Calculated properties

Calculations on Gd3Si2O8Br in Ima2 with PBE+U yield a largest spin moment on one atom of 6.840 μB.
Calculations on GaPb in C2/m with PBE+D3 (remark: doubtful: it includes the strain energy of another functional's geometry) yield a formation energy of 0.0 eV per atom.
With DFT (PBEsol), we obtain for zinc-blende AlAs in F-43m (+1% biaxial strain in the (001) plane, other dimensions held) (remark: without LO-TO splitting) a highest zone-center phonon of 345 cm⁻¹. In experiments on unstrained AlAs (zinc blende, F-43m), the highest zone-centre phonon is 363 cm⁻¹ (Raman).
Calculations on GaTa in Cmmm with r2SCAN meta-GGA yield a volume of 16 Å³ per atom.
With rev-vdW-DF2, we obtain for W2NCl8 in P-1 a lattice constant a of 6.223 Å, a lattice constant b of 6.286 Å, a lattice constant c of 6.967 Å, a density of 4.136 g/cm³, a mean distance to the nearest neighbour of 2.191 Å and a shortest distance from Cl to its first shell of neighbours of 2.272 Å.
With SevenNet-l3i5 (machine-learned potential), we obtain for Bi2TiAlO6 in P4/mmm (remark: without LO-TO splitting) a highest zone-center phonon of 718 cm⁻¹.
With SCAN, we obtain for CuAlCr4S8 in F-43m (at 8 gigapascals) a magnetic moment of 0.9 μB per atom.
Calculations on a sheet of BiSbTe3 with HSE06 hybrid DFT (remark: doubtful) yield an electron affinity of 4.2 eV.